DFT results

compound  space group  system  functional  remark  result  measured
β-quartz SiO2  -  (0001)-plane biaxial strain: -1%  DFT-PBE  -  out-of-plane strain ε_⊥ for the (0001) orientation 1.176 %  -
CoCuCr4O8  F-43m, cubic  lattice parameters set to CoCuRh4O8 values  DFT-PBEsol  doubtful  near-Fermi-level density of states (DOS, window half-width ≈ 0.4 eV) 0.863 states/eV per atom; spin polarization near the Fermi level 28.97 %; largest local magnetic moment (spin contribution) 2.281 Bohr magnetons  -
Pt3PdSi2  Amm2, orthorhombic  (010) biaxial strain, ε_∥ = +2%, ε_⊥ = 0  MACE-MPA-0 (machine-learned potential)  -  strain energy 13.36 meV atom⁻¹; half-trace of the in-plane stress tensor (compression negative) 6.810 GPa  -
GdP  Fm-3m, cubic  -  DFT-PBEsol  -  near-Fermi-level density of states (DOS, window half-width ≈ 0.2 eV) 0.108 states/eV per atom; spin polarization near the Fermi level 36.65 %; largest local magnetic moment (spin contribution) 6.799 Bohr magnetons  -
B20 NiSi  -  [001] axis strained uniaxially by +1%  DFT (r2SCAN)  -  near-Fermi-level density of states (DOS, window half-width ≈ 0.2 eV) 0.310 states/eV per atom  -
CaSnTi2O6  Pmm2  -  DFT-PBE  doubtful  hole effective mass (harmonic mean over directions) 1.371 m₀  -
Pb2FeTaO6  Fm-3m, cubic  -  DFT-PBEsol  doubtful: the run may have ended in a false, metastable or unconverged electronic or spin state  largest local magnetic moment (spin contribution) 0.889 Bohr magnetons  Pb2FeTaO6 (alloy, R3m): ordered moment = 3.08 μB (for Fe, 10 K, neutron powder diffraction)
NbTe2  -  sheet  DFT-PBE  without LO-TO splitting  maximum zone-center phonon frequency (no LO-TO splitting) 267 cm-1  -
BAs  P6_3mc, hexagonal  lattice parameters set to BP values  DFT (LDA)  -  second-order elastic constant C33 603.7 GPa; second-order elastic constant C44 125.3 GPa  -
ordered Si0.5Ge0.5  Pmma, orthorhombic  (001)-plane biaxial strain: +1%  DFT-PBEsol  -  lowest Γ-point phonon frequency excluding acoustic modes (imaginary reported as negative) 94.68 cm-1  -
Ti3TaNb4Ru8  P4mm, tetragonal  (100)-plane biaxial strain: +0.5%  DFT-PBE  doubtful  strain energy 0.730 meV atom⁻¹  -
MgCd2SnO4  P3m1  -  DFT (LDA)  -  near-Fermi-level density of states (DOS, window half-width ≈ 0.2 eV) 0.073 states/eV per atom  -
Mg3Ni2O6  R-3c, rhombohedral  -  PBE+U  -  E_f -1.9 eV/atom  -
Ga4PAs3  Amm2  +3.6% uniaxial strain along [100]  DFT-PBE  doubtful: the gap is so narrow that the bands may be inverted  electron effective mass m* 0.02 m₀  GaP0.25As0.75 (alloy, F-43m): electron mass = 0.15 m_e (5.7e+18 carriers per cm³, 300 K, n-type, reflectivity and Faraday rotation)
BaFBr  F-43m, cubic  under an applied pressure of 4 GPa  DFT (LDA)  without LO-TO splitting  maximum zone-center phonon frequency (no LO-TO splitting) 184 cm-1  -
SeI2  P4_2/mnm, tetragonal  -  DFT (LDA)  -  theoretical minimum direct energy gap 0.802 eV  -